[HSE06@PBE] HfZr3O8 in Pmm2, +3% biaxial strain parallel to (010): calculated band gap = 6.13 eV
[GW (G0W0@PBE)] half-Heusler HfNiSi, -2.25% (001) biaxial strain, out-of-plane dimension fixed: calculated band gap = 1.27 eV
[GLLB-SC] MgZnO2 in R3m: calculated band gap = 3.77 eV [lab value: Mg0.5Zn0.5O (alloy): band gap = 4.5 eV (film)]
[PBE0@PBE] Ge3Si3N8 in P31c, +1% biaxial strain parallel to (0001): calculated band gap = 5.62 eV
[DFT (PBEsol)] Ge7Si in Cmm2: calculated band gap = 0.00 eV
[r²SCAN0] α-PbO2-type stannic oxide: calculated band gap = 3.75 eV [lab value: SnO2 (Pbcn): band gap = 3.74 eV (film, optical transmission)]
[PBE0] ScTaO4 (scandium tantalate) in P21, under uniaxial strain of +1% in the [100] direction: calculated band gap = 5.38 eV
[PBE+D3(BJ)] NaAgSe in P4/nmm, -1.5% biaxial strain in the (001) plane (remark: doubtful: the gap is so narrow that the bands may be crossed or inverted): calculated band gap = 0.12 eV
[DFT-LDA] tetragonal perovskite CsAgF3, under uniaxial strain of +2.25% in the [110] direction: calculated band gap = 0.00 eV
[r²SCAN+D3(BJ)-ATM] VNbS2Se2 in P3m1, keeping the MoNbS2Se2 lattice: calculated band gap = 0.00 eV
[PBE0] YSc4InN6 in P4mm: calculated band gap = 1.83 eV
[WC] Ta2Nb4C3 in Cm: calculated band gap = 0.00 eV
[HSE03] SnC (tin carbide) in P63mc, under uniaxial strain of +3% in the [1-100] direction: calculated band gap = 1.38 eV
[DFT (PBEsol)] B2NP in P3m1 (remark: doubtful: the gap is so narrow that the bands may be crossed or inverted): calculated band gap = 0.11 eV
[DFT (PBE)] NaLi3H4 in Pmmm, +1.5% biaxial strain parallel to (100): calculated band gap = 3.24 eV
[DFT (PBE)] CoNi3Ge2Si2 in P4mm: calculated band gap = 0.00 eV
[DFT (PBEsol)] Zn2SeTe in P3m1, +3% uniaxial deformation along [0001], cell otherwise fixed: calculated band gap = 0.21 eV [lab value: unstrained ZnSe0.5Te0.5 (alloy, F-43m): band gap = 2.3 eV]
[DFT-LDA] PbSiPAs in R3m, P = 2 GPa: calculated band gap = 0.00 eV
[GW (G0W0@PBE)] zinc-blende GaAs in F-43m: calculated band gap = 0.94 eV [lab value: band gap = 1.42 eV (zincblende, 300 K, spectroscopic ellipsometry)]
[PBE0] In6GaSbAs6 in R3m, P = 1 GPa: calculated band gap = 0.71 eV
[HSE06 hybrid DFT] rock-salt potassium bromide: calculated band gap = 5.55 eV [lab value: optical gap = 6.7 eV (lowest absorption peak)]
[DFT-LDA] Pb3Ge2Si in P3m1: calculated band gap = 0.00 eV
[HSE06 hybrid DFT] In2VCS in P-6m2: calculated band gap = 0.00 eV
[DFT (PBEsol)] beta-ZrPt: calculated band gap = 0.00 eV [lab value: ZrPt (Cmcm): band gap = 0 eV (a metal, no gap)]
[GW (G0W0@PBE)] GaAl3P2As2 in Pm: calculated band gap = 2.08 eV
[HSE06@PBE] In2GaAl2P5 in Cm, -2% biaxial strain parallel to (010): calculated band gap = 2.16 eV
[HSE06 hybrid DFT] beta-quartz germania: calculated band gap = 5.25 eV [lab value: GeO2 (amorphous): optical gap = 5.6 eV (absorption edge, fused glass)]
[mBJ] MgSiAs2O8 in Amm2, +2% uniaxial strain along [010], other dimensions held: calculated band gap = 3.83 eV
[SCAN] Ga4C in P-43m, at 6 GPa: calculated band gap = 0.00 eV
[BLYP] ScRh6C2S2 in Pm: calculated band gap = 0.00 eV
[HSE06@PBE] GeBi4Te7 in P-3m1: calculated band gap = 0.66 eV [lab value: band gap = 0.21 eV (powder, temperature dependence of resistivity in the intrinsic region)]
[DFT (PBEsol)] MnTi2ZrO6 in R3 (remark: doubtful): calculated band gap = 0.00 eV